Crystal	Symmetry	Case	measured	Theory	Mean atomic volume [Å³ per atom]
monoclinic Ba₂Sb₂S₅	P2₁/c, monoclinic	-	-	r²SCAN	28.9
orthorhombic ZnMgO₂	Pmmn, orthorhombic	at 4 GPa	-	rigid-ion Morse (force field)	9.1
monoclinic Ge₄Si₃C	Pm, monoclinic	-	-	r²SCAN	18.7
cubic InAgC₄N₄	P-43m, cubic	-	-	PBEsol	25.4
rhombohedral Sn₂Ge₅C	R3m, rhombohedral	-	-	PBEsol	21.5
tetragonal Rh₄TiMg₃	P4/mmm, tetragonal	-	-	PBEsol	14.4
TiNiGa	I4mm	-	TiNiGa (P-62m): volume 14.08 Å³/atom (diffraction)	PBEsol	13.3
AuSnSb	F-43m	-	-	PBEsol	25.3
TiTaS3Se	P3m1	-	-	rVV10	20.5
monoclinic Ga₂Ag₂GeO₆	C2/m, monoclinic	at 12 GPa	-	LDA	11.0
PbCr2I6	C2/m	-	-	r²SCAN+rVV10	36.3
rhombohedral GeSc₂STe₃	R3m, rhombohedral	(0001) biaxial strain, ε = -0.5%	-	r²SCAN+rVV10	26.0
wolframite-type gallium orthoniobate	-	-	GaNbO4 (C2): volume 12.59 Å³/atom (diffraction)	SevenNet-l3i5 (machine-learned potential)	11.1
tetragonal NbHf₃C₄	P4/mmm, tetragonal	-	-	WC	12.0
orthorhombic Ag₄CuRh	Pmmm, orthorhombic	-	-	SevenNet-0 (machine-learned potential)	16.4
monoclinic AuAg₂K₃F₆	C2/m, monoclinic	-	-	r²SCAN+D3(BJ)-ATM	20.5
monoclinic SnIn₂I₄	C2/m, monoclinic	at 0.5 GPa	-	LDA	35.5
tetragonal Pd₅YSi	P4/mmm, tetragonal	-	-	r²SCAN+rVV10	16.1
rhombohedral SnGe₃	R3m, rhombohedral	(0001) biaxial strain, ε = +0.5%	-	GFN1-xTB (tight binding)	26.4
zinc-blende SiGe	F-43m, cubic	at 1.5 GPa	-	GFN1-xTB (tight binding)	22.7
rhombohedral AlKSbH	R3m, rhombohedral	(0001) biaxial strain, ε = -2%	-	r²SCAN	25.3
HP-bismuth trioxide	P31c, trigonal	(0001) biaxial strain, ε = +0.8%	unstrained Bi2O3 (P-421c): volume 16.88 Å³/atom (diffraction)	r²SCAN0+SOC	16.3
tetragonal Pt₂CaGe₂	I4/mmm, tetragonal	-	-	r²SCAN-L	19.3
monoclinic NbTiSi₂	C2/m, monoclinic	-	-	optB86b-vdW	15.3
RuCo3Al4	P4/mmm	-	-	HSE06	11.7
chalcopyrite silver aluminium telluride	-	+1.6% axial strain in the [110] direction	unstrained AgAlTe2 (I-42d): volume 29.31 Å³/atom (diffraction)	r²SCAN	30.9
trigonal SnHfSe₃Te	P3m1, trigonal	-	-	LDA	25.2
trigonal SnGeSi	P-3m1, trigonal	(0001) biaxial strain, ε = +4.5%	-	GFN1-xTB (tight binding)	27.6
tetragonal GaNiAs	P4/nmm, tetragonal	-	-	PBEsol	15.0
hexagonal CuSrGe	P6₃/mmc, hexagonal	(11-20) biaxial strain, ε = +1.6%	-	PBEsol	23.2
tetragonal Ag₄Rh	I4/m, tetragonal	-2.4% axial strain in the [001] direction	-	PBEsol	15.9
orthorhombic Rh₂Re	Cmcm, orthorhombic	at 2.5 GPa	-	PET-OMat-S (machine-learned potential)	14.1